Calculated properties

CHGNet 0.3.0 (machine-learned potential) predicts that BiFeO₃ (R3c, rhombohedral) (remark: not the ground state) has a mean atomic volume of 13 Å3/atom. Measurements on it find a volume of 12.40 Å³/atom (10 K, diffraction).